{"compound": "intermetallic CaY8", "space_group": "I4/mmm", "method": "r²SCAN", "plasma frequency [eV]": 1.67, "rms Fermi velocity [×10⁵ m/s]": 1.92, "resistivity times mean free path [×10⁻¹⁶ Ω m²]": 36.7, "lowest plasma frequency [eV]": 1.39, "highest plasma frequency [eV]": 2.13, "resistivity times mean free path along best axis [×10⁻¹⁶ Ω m²]": 22.7}
{"compound": "BaIr2BP", "space_group": "I4mm", "method": "r²SCAN", "plasma frequency [eV]": 2.76, "rms Fermi velocity [×10⁵ m/s]": 4.87, "resistivity times mean free path [×10⁻¹⁶ Ω m²]": 32.2, "lowest plasma frequency [eV]": 2.67, "highest plasma frequency [eV]": 2.93, "resistivity times mean free path along best axis [×10⁻¹⁶ Ω m²]": 28.2}
{"compound": "intermetallic Sr2AgZn3", "space_group": "Imm2", "method": "r²SCAN", "plasma frequency [eV]": 4.73, "rms Fermi velocity [×10⁵ m/s]": 5.42, "resistivity times mean free path [×10⁻¹⁶ Ω m²]": 13.8, "lowest plasma frequency [eV]": 3.96, "highest plasma frequency [eV]": 5.64, "resistivity times mean free path along best axis [×10⁻¹⁶ Ω m²]": 10.9}
{"compound": "lanthanum aluminum silicide La3Al2Si4", "space_group": "C2/m", "method": "r²SCAN", "plasma frequency [eV]": 3.28, "rms Fermi velocity [×10⁵ m/s]": 4.60, "resistivity times mean free path [×10⁻¹⁶ Ω m²]": 22.5, "lowest plasma frequency [eV]": 2.94, "highest plasma frequency [eV]": 3.50, "resistivity times mean free path along best axis [×10⁻¹⁶ Ω m²]": 19.4}
{"compound": "aluminum (Al)", "space_group": "Pm-3n", "method": "r²SCAN", "plasma frequency [eV]": 9.94, "rms Fermi velocity [×10⁵ m/s]": 12.5, "resistivity times mean free path [×10⁻¹⁶ Ω m²]": 6.70, "measured": "Al (Fm-3m): product of resistivity and mean free path = 7.6 10⁻¹⁶ Ω m² (single crystal, by Fuchs' model, residual resistivity against thickness); Al (fcc, Fm-3m): plasma energy = 14.75 eV (optical)"}
{"compound": "Ba2SrAg", "space_group": "Cmcm", "method": "r²SCAN", "plasma frequency [eV]": 2.07, "rms Fermi velocity [×10⁵ m/s]": 2.82, "resistivity times mean free path [×10⁻¹⁶ Ω m²]": 34.6, "lowest plasma frequency [eV]": 2.01, "highest plasma frequency [eV]": 2.17, "resistivity times mean free path along best axis [×10⁻¹⁶ Ω m²]": 29.6}
{"compound": "intermetallic Dy5Ni2In4", "space_group": "Pbam", "method": "r²SCAN", "plasma frequency [eV]": 2.89, "rms Fermi velocity [×10⁵ m/s]": 3.34, "resistivity times mean free path [×10⁻¹⁶ Ω m²]": 22.1, "lowest plasma frequency [eV]": 1.77, "highest plasma frequency [eV]": 4.00, "resistivity times mean free path along best axis [×10⁻¹⁶ Ω m²]": 13.4}
{"compound": "Sc5Ge3", "space_group": "I4/mcm", "method": "r²SCAN", "plasma frequency [eV]": 1.92, "rms Fermi velocity [×10⁵ m/s]": 2.03, "resistivity times mean free path [×10⁻¹⁶ Ω m²]": 31.4, "lowest plasma frequency [eV]": 1.69, "highest plasma frequency [eV]": 2.02, "resistivity times mean free path along best axis [×10⁻¹⁶ Ω m²]": 28.5}
{"compound": "intermetallic YPd2Zn3", "space_group": "P6/mmm", "method": "r²SCAN", "plasma frequency [eV]": 6.16, "rms Fermi velocity [×10⁵ m/s]": 7.02, "resistivity times mean free path [×10⁻¹⁶ Ω m²]": 9.98, "lowest plasma frequency [eV]": 5.60, "highest plasma frequency [eV]": 7.17, "resistivity times mean free path along best axis [×10⁻¹⁶ Ω m²]": 8.01}
{"compound": "copper zinc tin arsenide CuZnSn2As4", "space_group": "I-4", "method": "r²SCAN+rVV10", "plasma frequency [eV]": 3.65, "rms Fermi velocity [×10⁵ m/s]": 6.13, "resistivity times mean free path [×10⁻¹⁶ Ω m²]": 23.8, "lowest plasma frequency [eV]": 3.56, "highest plasma frequency [eV]": 3.69, "resistivity times mean free path along best axis [×10⁻¹⁶ Ω m²]": 23.4}
{"compound": "intermetallic Mg5AgIn", "space_group": "P4/mmm", "method": "r²SCAN", "plasma frequency [eV]": 7.11, "rms Fermi velocity [×10⁵ m/s]": 11.5, "resistivity times mean free path [×10⁻¹⁶ Ω m²]": 11.6, "lowest plasma frequency [eV]": 7.03, "highest plasma frequency [eV]": 7.15, "resistivity times mean free path along best axis [×10⁻¹⁶ Ω m²]": 11.3}
{"compound": "barium lanthanum rhodium oxide Ba2LaRhO6", "space_group": "Fm-3m", "method": "r²SCAN", "plasma frequency [eV]": 1.55, "rms Fermi velocity [×10⁵ m/s]": 1.92, "resistivity times mean free path [×10⁻¹⁶ Ω m²]": 42.5, "spin polarisation of current [%]": -100}